Crystal	Space group	System	Functional	Remark	Result	lab value
titanium orthosilicate	Cmmm, #65	biaxially strained by -1.6% in the (010) plane	GW (G₀W₀@PBE)	-	calculated E$_{gap}$ 2.83 eV	-
InF3	Pm-3m	-	PET-MAD-S 1.6 (machine-learned potential)	-	lowest optical phonon frequency at Γ (imaginary shown as negative) 119.1 cm⁻¹	-
zinc monoantimonide	Pbca, #61	using the CdSb cell parameters	DFT-PBEsol	-	avg. NN distance r$_{NN}$ 2.785 Å; average nearest-neighbor distance at the 5-coordinate Zn site 2.857 Å	-
EuCu$_4$P$_{12}$	Im$\bar{3}$, #204	-	PBE+U	-	a 8.199 Å	-
NbVO$_5$	Cm, #8	biaxially strained by -3.6% in the (001) plane	DFT-PBE	-	effective mass of electrons 1.65 m₀	-
germanium monosulfide	R3m, #160	biaxially strained by +0.75% in the (0001) plane	DFT-r2SCAN	doubtful: it relaxed to a cell whose proportions differ from the given one's by over 8%	ΔE vs. the undeformed cell 0.483 meV atom⁻¹; direction-averaged in-plane stress σ$_{ip}$ (positive for tension) 0.515 GPa	-
Sr$_2$SbF	P4/mmm, #123	-	DFT-PBEsol	-	a 5.128 Å; unit cell dimension c 4.363 Å; crystal density 4.575 g/cm³; avg. NN distance r$_{NN}$ 2.764 Å	-
Na$_3$Cl$_2$Br	I4/mmm, #139	biaxially strained by +2% in the (110) plane	DFT-PBEsol	-	mean atomic volume 24.0 A^3/atom	-
Pb2ZrHfO6	R3m	+1.6% uniaxial strain along [0001]	DFT-PBE	-	effective mass of electrons 0.37 m₀	-
Fe5Co2Pd2Pt	Amm2	-	SevenNet-0 (machine-learned potential)	-	mean atomic volume 13.1 A^3/atom	-
nickel monosilicide	Pmmn, #59	12 GPa	GFN1-xTB (tight binding)	doubtful: it relaxed to a cell whose proportions differ from the given one's by over 8%	lowest optical phonon frequency at Γ (imaginary shown as negative) 125.5 cm⁻¹	-
TiCr$_3$N$_2$	Imm2, #44	-	AM05	-	mean atomic volume 9.7 A^3/atom	-
In$_2$TeP	Ama2, #40	-	revPBE	-	near-Fermi-level density of states (DOS, window half-width ≈ 0.4 eV) 0.253 states/eV per atom	-
TiSnF$_8$	-	two-dimensional (2D) nanosheet, biaxial strain ε$_∥$ = -1%	PET-MAD-S 1.6 (machine-learned potential)	-	ΔE vs. the undeformed cell 2.393 meV atom⁻¹; avg. in-plane σ$_{2D}$ (tension > 0) -1.235 N/m	-
Ta$_5$Mo$_3$	R32, #155	-	DFT-PBEsol	-	mean atomic volume 17.1 A^3/atom	-
ScInAlN$_3$	P4mm, #99	-	PET-OMat-S (machine-learned potential)	-	formation energy -0.82 eV/atom	-
Pb$_2$SO$_5$	C2/m, #12	[010] axis strained uniaxially by -3%	DFT-HSE06	-	calculated E$_{gap}$ 4.32 eV	-
Al$_2$AsSb	R3m, #160	(10$\bar{1}$0) biaxial strain, ε$_∥$ = +2.4%, ε$_⊥$ = 0	MACE-MPA-0+D3(BJ) (machine-learned potential)	without LO-TO splitting	maximum zone-center phonon frequency (no LO-TO splitting) 323 cm⁻¹	-
monoclinic Al2GaInO6	Cm, no. 8	-3% biaxial strain in the (010) plane, other dimensions held	DFT-PBEsol	-	lowest optical phonon frequency at Γ (imaginary shown as negative) 95.09 cm⁻¹	-
Ru$_2$Rh	Cmcm, #63	[100] axis strained uniaxially by -1.6%	PET-OMat-S (machine-learned potential)	-	ΔE vs. the undeformed cell 4.786 meV atom⁻¹; σ (uniaxial, tension positive) -7.099 GPa	-
SnSi$_4$Ge$_5$	R3m, #160	[0001] axis strained uniaxially by -0.8%	PET-OMAD-S (machine-learned potential)	-	mean atomic volume 22.5 A^3/atom	-
MgZnSiSe$_4$	C2/m, #12	-	DFT-PBE	-	crystal density 4.218 g/cm³; avg. NN distance r$_{NN}$ 2.414 Å; a 13.59 Å; length of lattice vector b 7.260 Å; unit cell dimension c 7.039 Å; β (conventional cell) 100.4 deg	-
NaH2As3O9	P-1	-	HSE06@PBE	-	calculated E$_{gap}$ 4.97 eV	-
SnFe$_3$Ge$_2$	P$\bar{6}$m2, #187	magnetic moments reversed on every other (0001) plane	DFT-PBEsol	-	near-Fermi-level density of states (DOS, window half-width ≈ 0.4 eV) 0.766 states/eV per atom; largest local magnetic moment (spin contribution) 1.542 Bohr magnetons; energy relative to the ferromagnetically initialized state -8.33 meV per Fe atom	-
Ta2VNbO10	Amm2	at 5 GPa	DFT-PBE	-	mean atomic volume 15.8 A^3/atom	-
Ti$_2$TaVC$_4$	C2/m, #12	(001) biaxial strain, ε$_∥$ = -4.5%, ε$_⊥$ = 0	DFT-PBEsol	-	avg. NN distance r$_{NN}$ 2.047 Å; shortest Ti nearest-neighbour distance 2.045 Å; largest Ti–ligand distance in the first coordination shell 2.180 Å	-
MoGeSi	I4mm	-	WC	doubtful: it includes the strain energy of another functional's geometry	formation energy -0.37 eV/atom	-
MnCoAs	P4/nmm	+2% biaxial strain in the (001) plane	DFT-PBEsol	-	mean atomic volume 13.0 A^3/atom	-
alpha-Sn	Fd-3m	-	MACE-MPA-0 (machine-learned potential)	-	mean atomic volume 35.8 A^3/atom	volume = 34.19 Å³/atom (diffraction)
h-ScN	P63/mmc	-	PET-OMAD-S+D3(BJ) (machine-learned potential)	without LO-TO splitting	maximum zone-center phonon frequency (no LO-TO splitting) 527 cm⁻¹	ScN (Fm-3m): highest zone-centre phonon = 340.7 cm⁻¹ (film, spectroscopic ellipsometry)
MgCuO2	P-6m2	-	DFT (LDA)	doubtful; without LO-TO splitting	maximum zone-center phonon frequency (no LO-TO splitting) 555 cm⁻¹	-
MgZn4O5	I-4m2	+1% biaxial strain in the (110) plane	DFT-PBEsol	-	calculated E$_g$ (direct) 0.940 eV	Zn0.8Mg0.2O (alloy, Fm-3m): smallest direct gap = 4.73 eV (film, abstract says band gap)